DFT results

As measured, unstrained MgTe (phase not stated) has a density of 3.86 g/cm³ (hexagonal). As measured, unstrained MgTe (zincblende, F-43m) has a = 6.42 Å. According to r2SCAN, B3 magnesium telluride (-3% biaxial strain in the (111) plane) has an a-axis lattice constant of 6.385 Å, a crystal density of 3.883 g/cc, a mean NN distance of 2.759 Å, a minimum first-shell distance around Te of 2.759 Å, a first-shell Te bond distance (max.) of 2.787 Å and a strain along the (111) plane normal of 2.344 %.
According to PBEsol, Ga3PtY2 (Cm) has an a-axis lattice constant of 10.19 Å, a unit-cell edge length b of 4.384 Å, a c lattice constant of 7.026 Å, a crystal density of 8.328 g/cc, a mean NN distance of 2.692 Å and an angle between the a and c axes of the conventional cell of 132.3 °.
Experimentally, AuNa2KO2 (Pnnm) has a = 5.472, b = 10.256, c = 4 Å (diffraction, on the paper's own axes). According to PBEsol, AuNa2KO2 (Pnnm) has an a-axis lattice constant of 5.450 Å, a unit-cell edge length b of 10.11 Å, a c lattice constant of 3.899 Å, a crystal density of 4.854 g/cc and a mean NN distance of 2.212 Å.
According to r2SCAN, Cs3RbTe2 (P-4m2) (+1.5% biaxial strain in the (001) plane) has an a-axis lattice constant of 6.367 Å, a c lattice constant of 8.748 Å, a crystal density of 3.462 g/cc, a mean NN distance of 3.852 Å, a minimum first-shell distance around Rb of 3.831 Å and a first-shell Rb bond distance (max.) of 3.831 Å.
At the r2SCAN level, WC-type ZrSe (P-6m2) shows an a-axis lattice constant of 3.579 Å, a c lattice constant of 3.627 Å, a crystal density of 7.023 g/cc, a mean NN distance of 2.749 Å and a mean interatomic distance between selenium and its 6 nearest neighbouring atoms of 2.749 Å.
At the PBEsol level, ZnFeLa2O6 (R-3) shows an a-axis lattice constant of 5.504 Å, a c lattice constant of 13.06 Å, a crystal density of 7.200 g/cc and a mean NN distance of 1.997 Å.
At the PBEsol level, Be3Zn2SeTe4 (R3m) shows an a-axis lattice constant of 4.035 Å, a c lattice constant of 49.42 Å, a crystal density of 5.343 g/cc, a mean NN distance of 2.405 Å, a minimum first-shell distance around Zn of 2.464 Å and a first-shell Zn bond distance (max.) of 2.622 Å.
According to r2SCAN+rVV10, Zr2PtS3Se3 (P3m1) has an a-axis lattice constant of 3.690 Å, a c lattice constant of 17.40 Å, a crystal density of 5.751 g/cc and a mean NN distance of 2.551 Å.
At the r2SCAN level, Cu2AuSbS4 (I-42m) (-2% uniaxial strain along [001]) shows an a-axis lattice constant of 5.573 Å, a c lattice constant of 10.60 Å, a crystal density of 5.792 g/cc, a mean NN distance of 2.336 Å, a minimum first-shell distance around Au of 2.494 Å and a first-shell Au bond distance (max.) of 2.494 Å.
When unstrained V2O3 (corundum, R-3c) is measured, a = 4.949 Å and the density is 5.0216 g/cm³ (298 K, X-ray diffraction). According to r2SCAN, corundum-type vanadium sesquioxide (R-3c) (+1.6% uniaxial strain along [0001]) has an a-axis lattice constant of 4.945 Å, a c lattice constant of 14.24 Å, a crystal density of 4.954 g/cc, a mean NN distance of 1.973 Å, a minimum first-shell distance around O of 1.973 Å and a first-shell O bond distance (max.) of 2.069 Å.
According to r2SCAN, ScCsS2 (P63/mmc) has an a-axis lattice constant of 3.878 Å, a c lattice constant of 15.90 Å, a crystal density of 3.880 g/cc, a mean NN distance of 2.830 Å, a minimum first-shell distance around S of 2.630 Å and a first-shell S bond distance (max.) of 2.630 Å.
According to r2SCAN+rVV10, Sn3S4Te2 (P3m1) has an a-axis lattice constant of 3.796 Å, a c lattice constant of 18.79 Å, a crystal density of 5.237 g/cc and a mean NN distance of 2.676 Å.
As measured, unstrained SiS2 (Ibam) has a density of 2 g/cm³. At the HSE06 level, silicon disulfide (Pna21) (+0.75% biaxial strain in the (001) plane) shows an a-axis lattice constant of 5.939 Å, a unit-cell edge length b of 7.936 Å, a c lattice constant of 5.791 Å, a crystal density of 2.244 g/cc, a mean NN distance of 2.129 Å and a minimum first-shell distance around S of 2.128 Å.
According to r2SCAN+D3(BJ), TeSe3O8 (Ama2) (-3% uniaxial strain along [010]) has an a-axis lattice constant of 5.139 Å, a unit-cell edge length b of 11.53 Å, a c lattice constant of 12.01 Å, a crystal density of 4.600 g/cc, a mean NN distance of 1.718 Å and a minimum first-shell distance around Se of 1.637 Å.
At the r2SCAN level, CsHPo (Amm2) shows an a-axis lattice constant of 6.510 Å, a unit-cell edge length b of 6.339 Å, a c lattice constant of 10.95 Å, a crystal density of 5.042 g/cc, a mean NN distance of 2.432 Å and a mean interatomic distance between cesium and its 4 nearest neighbouring atoms of 3.361 Å.
At the r2SCAN level, CsZn4BiAs2 (P4/mmm) shows an a-axis lattice constant of 4.267 Å, a c lattice constant of 11.15 Å, a crystal density of 6.157 g/cc, a mean NN distance of 2.723 Å, a minimum first-shell distance around As of 2.517 Å and a first-shell As bond distance (max.) of 2.517 Å.
When unstrained ZnAl2Se4 (I-4) is measured, the density is 4.37 g/cm³ (direct experimental density, not x-ray). At the r2SCAN level, zinc aluminum selenide (P-42m) (+0.75% uniaxial strain along [110]) shows an a-axis lattice constant of 5.471 Å, a c lattice constant of 5.617 Å, a crystal density of 4.298 g/cc, a mean NN distance of 2.419 Å, a minimum first-shell distance around Zn of 2.460 Å and a first-shell Zn bond distance (max.) of 2.461 Å.
According to r2SCAN, Al3GaN3P (Amm2) has an a-axis lattice constant of 3.294 Å, a unit-cell edge length b of 6.698 Å, a c lattice constant of 9.234 Å, a crystal density of 3.645 g/cc, a mean NN distance of 1.983 Å and a minimum first-shell distance around P of 2.174 Å.
Experimentally, GaP (P63mc) has a = 3.842, c = 6.335 Å (nanostructure, synchrotron X-ray diffraction). Experimentally, unstrained GaP (zinc blende, F-43m) has a density of 4.138 g/cm³. According to r2SCAN, 2H-gallium phosphide (+1% biaxial strain in the (11-20) plane) has an a-axis lattice constant of 3.867 Å, a c lattice constant of 6.400 Å, a crystal density of 4.066 g/cc, a mean NN distance of 2.365 Å, a minimum first-shell distance around P of 2.365 Å and a first-shell P bond distance (max.) of 2.387 Å.
At the r2SCAN level, CdCs2Cl2Br2 (I4/mmm) shows an a-axis lattice constant of 5.347 Å, a c lattice constant of 17.63 Å, a crystal density of 4.012 g/cc and a mean NN distance of 2.954 Å.
At the r2SCAN level, ZnCo4Cr3 (R-3m) shows an a-axis lattice constant of 3.987 Å, a c lattice constant of 19.65 Å, a crystal density of 8.414 g/cc and a mean NN distance of 2.416 Å.
At the r2SCAN level, MgMnPt2 (Pmmm) (+1.5% uniaxial strain along [110]) shows an a-axis lattice constant of 3.478 Å, a unit-cell edge length b of 4.187 Å, a c lattice constant of 4.186 Å, a crystal density of 12.79 g/cc, a mean NN distance of 2.721 Å and a minimum first-shell distance around Mg of 2.721 Å.
Experiment gives WAs2 (C2/m) a = 9.085, b = 3.318, c = 7.69 Å (powder, X-ray diffraction, on the paper's own axes). At the r2SCAN level, tungsten diarsenide (C2/m) (-0.5% biaxial strain in the (001) plane) shows an a-axis lattice constant of 9.027 Å, a unit-cell edge length b of 3.332 Å, a c lattice constant of 7.728 Å, a crystal density of 10.93 g/cc, a mean NN distance of 2.535 Å and a minimum first-shell distance around As of 2.419 Å.
At the PBEsol level, Ge4S2SeTe (Cm) (at 0.5 GPa) shows an a-axis lattice constant of 6.973 Å, a unit-cell edge length b of 3.906 Å, a c lattice constant of 12.90 Å, a crystal density of 5.409 g/cc, a mean NN distance of 2.580 Å and a minimum first-shell distance around S of 2.498 Å.